DFT results

## matlockite-type barium fluoride chloride
PBE+D3 results
elastic constant C33: 65.2 GPa
elastic constant C44: 19.4 GPa
elastic constant C66: 23.2 GPa
measured: C33 65.6 GPa (sound velocities), C44 20.4 GPa (sound velocities), C66 23.8 GPa (sound velocities)